InYSc$_{2}$O$_{6}$ (R3), +1.5% (0001) biaxial strain, out-of-plane dimension fixed by LDA -> calculated smallest direct gap 3.564 eV
W$_{2}$MoTa (P2/m) by PBEsol -> energy of formation -0.09 eV per atom
Cd$_{5}$S$_{4}$Se (R3m) by PET-MAD-S 1.6 (machine-learned potential) -> energy of formation -0.81 eV per atom
rock salt HfN, under 8 GPa pressure by PBE -> volume 11.4 Å³ per atom [observed: HfN (Fm-3m) at ambient pressure: volume = 11.53 Å³/atom (diffraction)]
WTiO$_{4}$ (Cmmm), +2.4% biaxial strain parallel to (001) by CHGNet 0.3.0 (machine-learned potential) (remark: doubtful: it relaxed to a cell whose proportions differ from the given one's by over 8%) -> energy relative to the unstrained cell 4.173 meV/atom, mean in-plane stress, positive in tension 3.013 GPa
Ti$_{2}$SrBaO$_{6}$ (Amm2), +1% biaxial strain parallel to (001) by PBEsol -> volume 12.4 Å³ per atom
α-cristobalite-like CO2 (P41212) by MACE-MPA-0 (machine-learned potential) -> energy relative to the C2 structure -7.25 meV/atom
AgAl (Pm$\bar{3}$m) by MACE-MPA-0 (machine-learned potential) -> volume 16.9 Å³ per atom [observed: AgAl (R-3m): volume = 17.18 Å³/atom (diffraction)]
Al$_{2}$Nb$_{3}$TiC$_{2}$ (P$\bar{3}$m1), -1% biaxial strain parallel to (0001) by PBEsol -> density of states within about 0.4 eV of the Fermi level 0.361 states/eV per atom
AlAg$_{6}$Sb (Pmm2), +1% uniaxial strain parallel to [010] by PET-OMAD-S (machine-learned potential) -> energy relative to the unstrained cell 0.291 meV/atom, uniaxial stress, positive in tension 0.500 GPa
GeBi$_{2}$Sb$_{2}$Te$_{7}$ (P$\bar{3}$m1) by rev-vdW-DF2 -> volume 32.5 Å³ per atom
Ga$_{2}$O$_{3}$ (P3$_{1}$21) by PBEsol (remark: without LO-TO splitting) -> top optical phonon 799 cm⁻¹ [observed: Ga2O3 (monoclinic beta, C2/m): highest zone-centre phonon = 766.7 cm⁻¹ (single crystal, 300 K, Raman scattering)]